Simulation summary

crystal  symmetry  case  functional  volume [Å³/atom]  measured
rorisite (CaFCl)  P4/nmm  -  r²SCAN  17.2  volume = 17.23 Å³/atom (diffraction)
TiWAlC  P6$_3$mc, no. 186  -  PET-OMat-S (machine-learned potential)  13.5  -
purple plague (AuAl$_2$)  Fm-3m, no. 225  -  r²SCAN  18.1  volume = 18.00 Å³/atom (diffraction)
Ta2WN3  P-62m  -  PBEsol  11.1  -
rock-salt AgBr  -  -  PBE  24.9  volume = 24.07 Å³/atom (diffraction)
WMoC  R3m  -  PBEsol  12.2  -
KTaS$_3$  Pm-3m, no. 221  -  PBE  22.8  -
YTaS$_4$  P2/c, no. 13  -  LDA  20.5  -
ZrTi$_2$C$_3$  I4/mmm, no. 139  -  LDA  10.8  -
B$_3$AlN$_4$  P3m1, no. 156  -  PET-MAD-S 1.6 (machine-learned potential)  7.0  -
B2 TiRu  Pm-3m  -  MACE-MPA-0 (machine-learned potential)  14.6  volume = 14.42 Å³/atom (diffraction)
rosiaite-type PbSb$_2$O$_6$  -  +1% biaxial strain in the (0001) plane  PET-MAD-S 1.6 (machine-learned potential)  15.0  unstrained PbSb2O6 (P-31m): volume = 14.49 Å³/atom (diffraction)
C40 NbSi2  P6422  -  PBEsol  14.4  volume = 14.60 Å³/atom (diffraction)
Cd$_2$AuSn  F-43m, no. 216  -  PET-OMAD-S (machine-learned potential)  21.1  -
cristobalite-type BPO$_4$  -  at 4.5 GPa  PET-OMat-S (machine-learned potential)  10.2  BPO4 (I-4) at ambient pressure: volume = 10.38 Å³/atom (diffraction)
diamond (C)  -  at 8 GPa  PBE  5.6  C (Fd-3m) at ambient pressure: volume = 5.67 Å³/atom (313 K, diffraction)